Simulation summary

With PBEsol, we obtain for Bi2NiCu3Au2 (Amm2) an average volume per atom of 17.1 A^3/atom.
Calculations on MgAu3Mn (P21/m) with PBEsol yield an average volume per atom of 16.4 A^3/atom.
Calculations on Cd3ZnS4 (P-43m) with vdW-DF yield an average volume per atom of 26.0 A^3/atom.
Calculations on Ce2Pt4ZnSn3 (P-4m2) (-1.5% biaxial strain in the (110) plane) with PET-OMat-S (machine-learned potential) yield an average volume per atom of 22.2 A^3/atom.
Calculations on CdMgCa4P2As2 (Cm) (-0.5% biaxial strain in the (001) plane) with PET-MAD-S 1.6 (machine-learned potential) yield an average volume per atom of 24.4 A^3/atom.
With r2SCAN, we obtain for Lu4CaSrO8 (Amm2) an average volume per atom of 13.8 A^3/atom.
With PBEsol, we obtain for WVTa4 (P4mm) an average volume per atom of 16.6 A^3/atom.
Calculations on Ca8Te3SeH8 (C2/m) with r2SCAN yield an average volume per atom of 18.5 A^3/atom.
With r2SCAN, we obtain for cubic Ag3PO4 an average volume per atom of 13.6 A^3/atom. Measurements on Ag3PO4 (P-43n) find a volume of 13.68 Å³/atom (diffraction).
Calculations on TiNbGaC (Pm) with r2SCAN yield an average volume per atom of 14.0 A^3/atom.
With LDA, we obtain for SnTiZrS6 (R3) an average volume per atom of 20.2 A^3/atom.
With PET-OMat-S (machine-learned potential), we obtain for double perovskite WZnBa2O6 an average volume per atom of 14.1 A^3/atom. Experiment gives it a volume of 13.37 Å³/atom (diffraction).
With PBEsol, we obtain for AuCs2H5 (I4mm) (-2% biaxial strain in the (001) plane) an average volume per atom of 21.7 A^3/atom.
With rev-vdW-DF2, we obtain for TiMo3S2Te6 (P3m1) (at 4.5 GPa) an average volume per atom of 21.8 A^3/atom.
With PBEsol, we obtain for Ga2SiO5 (Pnma) (at 3 GPa) an average volume per atom of 11.1 A^3/atom.
With PBEsol, we obtain for LiSeAsS (Cm) (-1% biaxial strain in the (100) plane) an average volume per atom of 19.3 A^3/atom.
Calculations on Au6Mn5 (Immm) with SevenNet-l3i5 (machine-learned potential) yield an average volume per atom of 18.2 A^3/atom.
Calculations on Al4CuIr3 (I4/mmm) (I4/mmm order with 50% unlike pairs) with SevenNet-l3i5 (machine-learned potential) yield an average volume per atom of 13.7 A^3/atom.
Calculations on CoIr9Ru2 (P4/mmm) with PBEsol yield an average volume per atom of 13.7 A^3/atom.
With PBEsol, we obtain for Bi3FeO7 (C2221) (remark: not the ground state) an average volume per atom of 13.5 A^3/atom.
With HSE06, we obtain for beta-Y2Si2O7 (at 3 GPa) an average volume per atom of 12.8 A^3/atom. In experiments on Y2Si2O7 (C2/m) at ambient pressure, the volume is 12.91 Å³/atom (100 K, diffraction).
With EAM (force field), we obtain for CuCo4Ti (F-43m) an average volume per atom of 12.6 A^3/atom.
Calculations on tetragonal CHN (I4mm) (at 3 GPa) with MACE-MPA-0+D3(BJ) (machine-learned potential) yield an average volume per atom of 9.4 A^3/atom.
With r2SCAN, we obtain for Co2Si3Ge (Pn-3m) an average volume per atom of 13.0 A^3/atom.
With PBEsol, we obtain for Sr3WSe6 (C2/m) an average volume per atom of 28.1 A^3/atom.
Calculations on MoTiCSi (R3m) (at 3 GPa) with MACE-MPA-0 (machine-learned potential) yield an average volume per atom of 12.8 A^3/atom.
Calculations on IrB2 (Pmmn) (at 10 GPa) with r2SCAN yield an average volume per atom of 9.3 A^3/atom.
With PBEsol, we obtain for Fe3TiHfSb2 (Cm) (Cm order) an average volume per atom of 15.2 A^3/atom.
Calculations on SnZrSi4CGe5 (R3) with PBEsol yield an average volume per atom of 19.5 A^3/atom.
Calculations on SrCu6F8 (R-3) with PBEsol yield an average volume per atom of 12.3 A^3/atom.
With r2SCAN+D3(BJ), we obtain for BiInS3 (Cmc21) an average volume per atom of 26.7 A^3/atom.
Calculations on PbLaCsF6 (P321) (P3 order with 40% unlike pairs) with PBEsol yield an average volume per atom of 16.9 A^3/atom.